Formula, Space group, System, lab value, Method, V/N [A^3/atom]
Ag2HgGeTe4, I-4, -, -, MACE-MPA-0 (machine-learned potential), 34
RbHS, P21/m, -, -, LDA, 23
MgTaPt2, P4/mmm, -, -, HSE06, 16
chalcopyrite CuInSe2, I-42d, -, volume 24.29 Å³/atom (diffraction), r2SCAN, 25
TaTiMo2, Cmmm, -, -, PBEsol, 16
Rh4NiPtAl6, I4/mmm, -, -, LDA, 13
SrAg2GeS2Se2, C2, -, -, PBEsol, 23
BaPdRhGe2, I-4m2, -, -, PBEsol, 21
CuAlGe, F-43m, -, -, PBEsol, 17
Sn2TiSe4Te2, C2/m, -, -, LDA, 25
SnGeIn2S5, R3m, -, -, vdW-DF3-opt1, 22
Ga3AlNAs3, Pmm2, -, -, PBEsol, 19
RbNiSe2, I-4m2, -, -, OFR2, 25
Bi2Cl2I3Br, P1, -, -, LDA, 36
VNi6In, P4/mmm, -, -, r2SCAN, 12
B4 ZnO, -, (10-10)-plane biaxial strain: -1%, unstrained ZnO (P63mc): volume 11.80 Å³/atom (diffraction), LDA, 11
RhCoAl2, Fm-3m, -, -, r2SCAN+rVV10, 12
NaO2Cl, C2/c, +0.5% strain applied along the [001] axis, -, MACE-MPA-0 (machine-learned potential), 16
orthorhombic tridymite (SiO2), C2221, +2% biaxial strain in the (100) plane, unstrained SiO2 (C2221): volume 15.08 Å³/atom (diffraction), PET-OMAD-S+D3(BJ) (machine-learned potential), 15
Ba2AlBiO6, Fm-3m, -, -, r2SCAN, 13
Mg3Rh2Ni, Cmmm, -, -, r2SCAN+rVV10, 14
V2AlC MAX phase, P63/mmc, (11-20)-plane biaxial strain: -1.5%, -, LDA, 11
Pd4PtAg4, I4/mmm, -, -, MACE-MPA-0 (machine-learned potential), 17
CaPtSi2, P63/mmc, -, -, r2SCAN, 19
CoIrSi4, R-3m, -, -, r2SCAN, 14
HgTe, P63/mmc, -, HgTe (F-43m): volume 33.50 Å³/atom (diffraction), LAK, 32
Ca4AsSeSCl, I-4m2, +1% strain applied along the [100] axis, -, LDA, 24
Pb3SnSTe3, R3m, +2% strain applied along the [0001] axis, -, r2SCAN+rVV10, 32
chalcopyrite BeSiN2, I-42d, -, BeSiN2 (Pna21): volume 8.36 Å³/atom (diffraction), SCAN, 8
MgZn5Te6, P3m1, -, -, PBEsol, 29
Cu2MgSiSe2Te2, Fmm2, -, -, r2SCAN, 25
In4Ge2TeS, I-4, -, -, PBEsol, 30